Calculated properties

V [Fd-3m]
functional: PBEsol+DMFT
largest paramagnetic-state d-shell local moment at long times: 0.338 Bohr magnetons
largest instantaneous d-shell magnetic moment: 1.997 Bohr magnetons
quasiparticle mass renormalisation: 1.277

ordered Rb₀.₅Li₀.₅Br [Immm, #71], under 1.5 GPa pressure
functional: MACE-MPA-0 (machine-learned potential)
cell volume per atom: 31 Å³/atom
experimental value: Rb0.5Li0.5Br (Cmcm) at ambient pressure: volume 31.56 Å³/atom (diffraction)

InGa₃PBi₃ [P3m1, #156]
functional: PET-OMAD-S (machine-learned potential)
modulus of rigidity (Hill average): 15.20 GPa
VRH Young's modulus: 40.70 GPa
single-crystal elastic constant C11: 57.54 GPa
single-crystal elastic constant C12: 35.50 GPa
single-crystal elastic constant C13: 26.59 GPa
single-crystal elastic constant C33: 88.38 GPa

WMo2Se2Te4 [P-6m2], -4.5% biaxial strain in the (0001) plane
functional: rev-vdW-DF2
computed VBM–CBM gap: 0.3 eV

Hf₃TiIn [Imm2, #44], +3% axial strain along [100] at fixed cross-section
functional: r2SCAN
nearest-neighbor distance averaged over all atoms: 3.013 Å
shortest bond length from In to its first coordination sphere: 3.096 Å
longest In bond length in the first coordination shell: 3.355 Å

ordered SrMo₀.₅W₀.₅O₃ [P1̄, #2]
functional: HSE06
DOS within ~0.2 eV of E_F: 0.326 states/eV per atom

ordered Rb₀.₅K₀.₅LiSe [P4mm, #99], under biaxial strain of -3% in the (110) plane
functional: PBEsol+D3(BJ)
cell volume per atom: 22 Å³/atom

beta-gallium sesquioxide, uniaxially strained by +2% along [010]
functional: HSE06
computed lowest direct band-gap energy E_dir: 4.112 eV
experimental value: unstrained Ga2O3 (β, C2/m): smallest direct gap 4.9 eV (ARPES)

double perovskite strontium aluminum tantalate
functional: HSE06
volumetric mass density: 6.761 g/cc
nearest-neighbor distance averaged over all atoms: 2.088 Å
cell parameter a: 7.779 Å
avg. NN distance at the Sr site (12 neighbors): 2.751 Å
experimental value: a = 7.791 Å (double perovskite)

methane [C2/c, #15], under 8 GPa pressure
functional: LDA
remark: without LO-TO splitting
highest Γ-point phonon frequency: 3134 1/cm

LaAlSn₂ [P3̄m1, #164]
functional: PET-MAD-S 1.6 (machine-learned potential)
remark: without LO-TO splitting
highest Γ-point phonon frequency: 253 1/cm

WRh4Al3 [P4/mmm]
functional: PBEsol
computed VBM–CBM gap: 0.0 eV

TaTi₅C₆ [P3̄m1, #164]
functional: PET-OMat-S (machine-learned potential)
cell volume per atom: 10 Å³/atom

LuAu₂Si₂ [I4/mmm, #139]
functional: LDA
cell volume per atom: 17 Å³/atom

MgScTa [I4mm, #107], lattice parameters set to MgScZr values
functional: PET-MAD-S 1.6 (machine-learned potential)
remark: without LO-TO splitting
highest Γ-point phonon frequency: 201 1/cm

Ba₂Mn₂FeCoP₄ [C222, #21], under 3 GPa pressure
functional: PET-OMAD-S (machine-learned potential)
lowest q = 0 optical phonon frequency ν_opt (minus sign if imaginary): 97.58 1/cm